First-principles data

## sodium platinum bromide (Na2PtBr4) (I4/m)
HSE06 results
calculated min. direct gap: 2.99 eV

## Li-Pd compound Li2Pd (P6/mmm)
r2SCAN results
V/N: 13.9 Å^3/atom
measured: volume = 14.09 Å³/atom (diffraction)

## Li4Tl3Pb (Im-3m)
r2SCAN results
net magnetic moment μ: 0.00 μB/atom

## strontium sulfide (SrS3) (P-42_1m)
PET-OMAD results
thermal pressure coefficient at 300 K from a machine-learning potential: 3.02 MPa/K

## calcium tin hydride (Ca3SnH) (Pm-3m)
r2SCAN results
r2SCAN square-wire resistivity ρ (w = 8 nm, T = 300 K): 46.8 μΩ·cm

## GeAsSe (Pnna)
r2SCAN+rVV10 results
wavenumber of the lowest optical phonon at the Γ point: 26 cm^-1
maximum phonon frequency ω_max at Γ (with NAC): 323 cm^-1

## SnICl (Pnma), temperature: 300, bands: hse06, carriers: holes, doping: 19
r2SCAN's bands fitted to HSE06's (with spin-orbit coupling) results
bandgap of the input band structure (HSE06 with SOC): 2.96 eV

## CuTaCl6 (R-3)
r2SCAN results
V/N: 22.8 Å^3/atom

## lithium platinum antimonide (Li3Pt2Sb2) (R-3m), nonmagnetic calculation
r2SCAN results
calculated band gap: 0.00 eV

## Li2Al2Si3O10 (P3_121)
r2SCAN results
V/N: 12.7 Å^3/atom

## BiBrCl2 (Immm)
r2SCAN+D4 results
electron band mass: 0.18 mₑ

## sodium zinc gallium oxide (NaZn2GaO4) (I-42m)
r2SCAN results
net magnetic moment μ: 0.00 μB/atom

## AgBr3 (R-3m)
vdW-DF3-opt2 results
ΔHf: -0.13 eV atom⁻¹

## KSbP2S6 (P2_12_12_1)
r2SCAN, of the electrons alone, at long wavelengths results
optical birefringence: 0.320
optical refractive index: 2.394

## thorium silicide (Th2Si) (I4/mcm)
r2SCAN results
net magnetic moment μ: 0.00 μB/atom

## scandium tantalum sulfide (ScTaS4) (P2)
r2SCAN+rVV10 results
density: 4.60 g/cm3
decomposition energy ΔEd (compound minus competing phases): 15 meV per atom
E_coh: 5.67 eV atom⁻¹